Calculated properties

| Crystal | Space group | System | Functional | Remark | Result | observed |
|---|---|---|---|---|---|---|
| scheelite CaWO4 | - | +1.5% biaxial strain in (001), no Poisson relaxation | PET-MAD-S 1.6 (machine-learned potential) | - | total energy per atom referenced to zero strain 3.754 meV/atom; half-trace of the in-plane stress tensor (compression negative) 2.952 GPa | - |
| Rh4Co | C2/m | - | LDA | - | density of states N(E) averaged over approximately EF ± 0.4 eV 1.369 states/eV per atom; near-EF spin polarization -5.08 %; highest spin moment of any atom 1.551 Bohr magnetons | - |
| YGe2TaO8 | I-4m2 | - | GAM | - | conduction-band effective mass 1.91 m_e | - |
| Sr4GeS5 | I4 | - | PET-OMat-S (machine-learned potential) | - | formation energy from the elements -1.75 eV/atom | - |
| Hf4ZnSnC2 | P-6m2 | - | PBEsol | - | formation energy from the elements -0.72 eV/atom | - |
| Ga3AlN3As | P3m1 | - | MACE-MPA-0 (machine-learned potential) | - | minimum optical phonon frequency ω_min at the Γ point (imaginary modes negative) 64.17 cm⁻¹ | - |
| FePb2 | P4_2/mnm | - | BEEF-vdW | not the ground state; doubtful | formation energy from the elements 0.47 eV/atom | - |
| K3AlGa2O6 | C2/m | - | PBEsol | - | formation energy from the elements -1.99 eV/atom | - |
| C49 HfSi2 | Cmcm | - | PBEsol | without LO-TO splitting | ω_max(Γ) 446 cm⁻¹ | - |
| AuIn2SbTe2 | I-4m2 | - | rVV10 | - | mean atomic volume 35.6 Å³ per atom | - |
| MgPb2S2Se | Immm | - | HSE06 | - | formation energy from the elements -0.82 eV/atom | - |
| Ga5B3N6As2 | P3m1 | - | MACE-MPA-0 (machine-learned potential) | - | C11 119.6 GPa; C12 158.8 GPa; C13 14.37 GPa; C33 113.5 GPa; C44 17.02 GPa | - |
| CH2ClF | P2_1 | 4 GPa | DD-PBE0 | - | computed direct band gap 10.33 eV | - |
| Zr2Pt2Se7Te | P3m1 | +1% uniaxial deformation along [1-100] | HSE06+D3(BJ) | - | density of states N(E) averaged over approximately EF ± 0.4 eV 0.157 states/eV per atom; total energy per atom referenced to zero strain 0.835 meV/atom; applied uniaxial stress (σ > 0 for tension) 1.228 GPa | - |
| Sr10MgCd | I4/mmm | in the Ca10MgCd lattice | PBEsol | - | average nearest-neighbor distance 3.578 Å; average first-shell bond length around the Sr site 3.793 Å | - |
| Ir2B3 | P6_3/mmc | - | HSE06 | - | computed Eg 0.00 eV | - |
| Y3RhZn2 | P4/mmm | - | PBEsol+U | - | density of states N(E) averaged over approximately EF ± 0.2 eV 0.740 states/eV per atom | - |
| TaNbPt2 | C2/m | - | HSE06 | - | density of states N(E) averaged over approximately EF ± 0.2 eV 0.631 states/eV per atom | - |
| Cs2CaBrClI2 | Immm | - | PET-OMat-S (machine-learned potential) | - | shear sound speed (polycrystalline) 1.275 km s⁻¹; Debye temperature derived from elastic moduli 119.5 K | - |
| CuZn2GaTe4 | I-42m | +0.8% (100) biaxial strain | HSE06 | - | minimum optical phonon frequency ω_min at the Γ point (imaginary modes negative) 57.97 cm⁻¹ | - |
| Sr4SnTe5 | I4/mmm | +0.75% uniaxial deformation along [001] | r2SCAN | - | mean atomic volume 37.0 Å³ per atom | - |
| Si-III | - | +0.5% (110) biaxial strain | PET-OMat-S (machine-learned potential) | metallic, and in good metals electrons carry most of the heat; the lattice part leaves out scattering by electrons, so may be too high | minimum optical phonon frequency ω_min at the Γ point (imaginary modes negative) 165.5 cm⁻¹; average κL at 300 K 27.18 W m-1 K-1; κl,avg (300 K, no isotope scattering) 27.88 W m-1 K-1 | unstrained Si (Ia-3): thermal conductivity 20 W/(m K) (polycrystal, 300 K, measured total) |
| 3R graphite (C) | - | shear strain of +1.12% between the [1-100] and [11-20] directions | rVV10 | without LO-TO splitting | ω_max(Γ) 1550 cm⁻¹ | unstrained C (diamond, Fd-3m): highest zone-centre phonon 1332 cm⁻¹ (single crystal, T2g, Raman) |
| RuSi | P2_1/c | - | r2SCAN | - | density of states N(E) averaged over approximately EF ± 0.2 eV 0.473 states/eV per atom | - |